HfTaVC3 (C2/c); PET-MAD-S 1.6 (machine-learned potential); shear modulus (Hill average) 152.5 GPa; Young's modulus (Hill average) 377.5 GPa
gray selenium (Se); GGA-PBEsol; shear modulus (Hill average) 19.78 GPa; Young's modulus (Hill average) 48.40 GPa; elastic constant C11 37.27 GPa; elastic constant C12 10.39 GPa; elastic constant C13 28.87 GPa; vs lab value: shear modulus 6.6 GPa (trigonal gray, polycrystal), Young's modulus 24 GPa, C11 18.6 GPa (trigonal, single crystal, 298 K), C12 7.1 GPa (hexagonal, single crystal, 300 K), C13 26.2 GPa (hexagonal, single crystal, 300 K)
MnCoTi2O6 (R3); MACE-MPA-0 (machine-learned potential) (remark: not the ground state); shear modulus (Hill average) 41.15 GPa; Young's modulus (Hill average) 112.9 GPa; elastic constant C11 250.7 GPa; elastic constant C12 138.3 GPa; elastic constant C13 96.59 GPa; elastic constant C33 186.3 GPa
MnFe6Co (P4/mmm); MEAM (force field); shear modulus (Hill average) 81.23 GPa; Young's modulus (Hill average) 211.7 GPa; elastic constant C11 236.4 GPa; elastic constant C12 150.7 GPa; elastic constant C13 151.3 GPa; elastic constant C33 234.1 GPa
Zr2CO (P63/mmc); SevenNet-0 (machine-learned potential); shear modulus (Hill average) 74.29 GPa; Young's modulus (Hill average) 197.8 GPa; elastic constant C11 321.9 GPa; elastic constant C12 126.2 GPa; elastic constant C13 128.8 GPa; elastic constant C33 346.1 GPa
CdInGaTe4 (P222); MACE-MPA-0 (machine-learned potential); shear modulus (Hill average) 12.78 GPa; Young's modulus (Hill average) 33.08 GPa; Poisson's ratio (Hill average) 0.295; longitudinal speed of sound in a polycrystal 2.859 km/s; transverse speed of sound in a polycrystal 1.542 km/s; elastic Debye temperature 155.7 K
rocksalt SnSe (Fm-3m); MACE-MPA-0 (machine-learned potential); shear modulus (Hill average) 19.92 GPa; Young's modulus (Hill average) 52.46 GPa; elastic constant C11 109.2 GPa; elastic constant C12 16.87 GPa; elastic constant C44 10.44 GPa; Poisson's ratio (Hill average) 0.317; vs lab value: SnSe (α, Pnma): shear modulus 16 GPa, Young's modulus 39 GPa, Poisson's ratio 0.22
CuAlO2 (R3m); SevenNet-l3i5 (machine-learned potential) (remark: doubtful: the cell is unstable against strain in DFT); shear modulus (Hill average) 13.18 GPa; Young's modulus (Hill average) 37.64 GPa; elastic constant C11 111.7 GPa; elastic constant C12 61.86 GPa; elastic constant C13 82.87 GPa; elastic constant C33 105.8 GPa
wurtzite InAs (P63mc); GGA-PBEsol (remark: doubtful); shear modulus (Hill average) 24.81 GPa; Young's modulus (Hill average) 64.78 GPa; elastic constant C11 90.73 GPa; elastic constant C12 43.52 GPa; elastic constant C13 30.50 GPa; elastic constant C33 108.7 GPa; vs lab value: InAs (F-43m): shear modulus 28 GPa, Young's modulus 74 GPa
wurtzite CdTe (P63mc); GGA-PBE; shear modulus (Hill average) 11.64 GPa; Young's modulus (Hill average) 31.73 GPa; elastic constant C11 55.13 GPa; elastic constant C12 33.19 GPa; elastic constant C13 26.24 GPa; vs lab value: CdTe (F-43m): shear modulus 13.9 GPa (polycrystal); CdTe (zincblende, F-43m): Young's modulus 37 GPa
TiPtSi (Pnma); GGA-PBE; shear modulus (Hill average) 96.40 GPa; Young's modulus (Hill average) 247.1 GPa
HfTi3Si2Ge2 (Pmm2); PET-OMAD-S (machine-learned potential); shear modulus (Hill average) 40.73 GPa; Young's modulus (Hill average) 110.3 GPa; Poisson's ratio (Hill average) 0.354; longitudinal speed of sound in a polycrystal 5.108 km/s; transverse speed of sound in a polycrystal 2.427 km/s; elastic Debye temperature 324.5 K
InGaPSb (P3m1); PET-OMAD-S (machine-learned potential); shear modulus (Hill average) 22.99 GPa; Young's modulus (Hill average) 60.37 GPa; elastic constant C11 82.63 GPa; elastic constant C12 41.35 GPa; elastic constant C13 30.86 GPa; elastic constant C33 114.9 GPa
Al3V3N8 (P-6); MACE-MPA-0 (machine-learned potential); shear modulus (Hill average) 38.21 GPa; Young's modulus (Hill average) 104.8 GPa; elastic constant C11 176.6 GPa; elastic constant C12 120.4 GPa; elastic constant C13 91.76 GPa; elastic constant C33 259.4 GPa
CdHgZn3Te5 (Cc); Stillinger-Weber (force field); shear modulus (Hill average) 18.78 GPa; Young's modulus (Hill average) 49.88 GPa; highest zone-centre vibration of the computed cell 269.6 cm⁻¹; energy relative to the Cm order with 33% unlike pairs -0.044 meV/atom; Poisson's ratio (Hill average) 0.328; longitudinal speed of sound in a polycrystal 3.425 km/s
diamond cubic Si (Fd-3m); WC; shear modulus (Hill average) 61.60 GPa; Young's modulus (Hill average) 151.7 GPa; elastic constant C11 156.9 GPa; elastic constant C12 62.60 GPa; elastic constant C44 73.67 GPa; vs lab value: shear modulus 65 GPa, Young's modulus 160 GPa (roughly), C11 165 GPa (293 K), C12 64 GPa (cubic, single crystal, 298 K), C44 80 GPa (cubic, single crystal, 298 K, adiabatic)
CuZnO2 (P3m1); MACE-MPA-0 (machine-learned potential); shear modulus (Hill average) 24.48 GPa; Young's modulus (Hill average) 69.00 GPa; elastic constant C11 169.0 GPa; elastic constant C12 123.3 GPa; elastic constant C13 96.46 GPa; elastic constant C33 171.1 GPa
CsRbSnCl6 (F-43m); PET-OMat-S (machine-learned potential); shear modulus (Hill average) 4.68 GPa; Young's modulus (Hill average) 11.93 GPa; elastic constant C11 13.74 GPa; elastic constant C12 6.32 GPa; elastic constant C44 5.47 GPa; Poisson's ratio (Hill average) 0.274
HfZr2TiSi8 (Cm); SevenNet-0 (machine-learned potential); shear modulus (Hill average) 52.61 GPa; Young's modulus (Hill average) 139.4 GPa; Poisson's ratio (Hill average) 0.325; longitudinal speed of sound in a polycrystal 6.120 km/s; transverse speed of sound in a polycrystal 3.115 km/s; elastic Debye temperature 411.0 K
InBNAs (R3m), on the lattice of InBNP; PET-OMat-S (machine-learned potential); shear modulus (Hill average) 60.45 GPa; Young's modulus (Hill average) 160.6 GPa; elastic constant C11 262.3 GPa; elastic constant C12 96.20 GPa; elastic constant C13 84.22 GPa; elastic constant C33 360.2 GPa
InBNSb (P-6m2); PBE+D3(BJ); shear modulus (Hill average) 29.06 GPa; Young's modulus (Hill average) 75.29 GPa; elastic constant C11 272.5 GPa; elastic constant C12 126.8 GPa; elastic constant C13 10.10 GPa; elastic constant C33 27.87 GPa
TaNbWC3 (P3m1); PET-OMat-S (machine-learned potential); shear modulus (Hill average) 163.5 GPa; Young's modulus (Hill average) 420.3 GPa; elastic constant C11 534.8 GPa; elastic constant C12 204.2 GPa; elastic constant C13 245.9 GPa; elastic constant C33 475.6 GPa
InGa2Sb3 (C222); PET-OMat-S+D3(BJ) (machine-learned potential); shear modulus (Hill average) 23.41 GPa; Young's modulus (Hill average) 60.09 GPa; Poisson's ratio (Hill average) 0.283; Vickers hardness (empirical estimate) 3.535 GPa; longitudinal speed of sound in a polycrystal 3.729 km/s; transverse speed of sound in a polycrystal 2.050 km/s
YScAlN3 (P3m1); GGA-PBEsol; shear modulus (Hill average) 122.8 GPa; Young's modulus (Hill average) 306.5 GPa; elastic constant C11 372.0 GPa; elastic constant C12 131.2 GPa; elastic constant C13 97.93 GPa
Ca4CCl4 (I4/mmm); PET-OMAD-S (machine-learned potential); shear modulus (Hill average) 28.15 GPa; Young's modulus (Hill average) 71.24 GPa; elastic constant C11 100.6 GPa; elastic constant C12 14.72 GPa; elastic constant C13 40.23 GPa; elastic constant C33 65.30 GPa
W7Re (C2/m); GFN1-xTB (tight binding); shear modulus (Hill average) 120.4 GPa; Young's modulus (Hill average) 312.6 GPa; Poisson's ratio (Hill average) 0.298; longitudinal speed of sound in a polycrystal 4.827 km/s; transverse speed of sound in a polycrystal 2.588 km/s; elastic Debye temperature 334.5 K
TaNbSb2 (Cm); PET-OMat-S (machine-learned potential); shear modulus (Hill average) 61.33 GPa; Young's modulus (Hill average) 159.1 GPa; Poisson's ratio (Hill average) 0.297; longitudinal speed of sound in a polycrystal 4.617 km/s; transverse speed of sound in a polycrystal 2.481 km/s; elastic Debye temperature 296.3 K
RuIr2Co3 (P3m1); MACE-MPA-0 (machine-learned potential); shear modulus (Hill average) 132.5 GPa; Young's modulus (Hill average) 343.0 GPa; elastic constant C11 527.1 GPa; elastic constant C12 207.5 GPa; elastic constant C13 155.1 GPa; elastic constant C33 431.8 GPa
Sn2CO2 (I-4m2); MACE-MPA-0+D3(BJ) (machine-learned potential) (remark: doubtful: the cell is unstable against strain in DFT); shear modulus (Hill average) 24.23 GPa; Young's modulus (Hill average) 66.37 GPa; elastic constant C11 216.8 GPa; elastic constant C12 74.67 GPa; elastic constant C13 62.03 GPa; elastic constant C33 70.58 GPa
BaPdS2 (Imma); SevenNet-0 (machine-learned potential); shear modulus (Hill average) 18.08 GPa; Young's modulus (Hill average) 49.03 GPa; Poisson's ratio (Hill average) 0.356; longitudinal speed of sound in a polycrystal 3.827 km/s; transverse speed of sound in a polycrystal 1.812 km/s; elastic Debye temperature 212.8 K
AuNiPdSn (P3m1); SevenNet-l3i5 (machine-learned potential); shear modulus (Hill average) 10.63 GPa; Young's modulus (Hill average) 30.75 GPa; elastic constant C11 102.8 GPa; elastic constant C12 88.96 GPa; elastic constant C13 78.57 GPa; elastic constant C33 174.7 GPa
wurtzite AlN (P63mc); PET-OMAD-S (machine-learned potential); shear modulus (Hill average) 117.0 GPa; Young's modulus (Hill average) 292.1 GPa; elastic constant C11 370.1 GPa; elastic constant C12 130.8 GPa; elastic constant C13 93.82 GPa; elastic constant C33 362.0 GPa; vs lab value: shear modulus 131 GPa, Young's modulus 345 GPa (hexagonal), C11 410 GPa (wurtzite, 300 K), C12 149 GPa, C13 100 GPa, C33 395 GPa (wurtzite)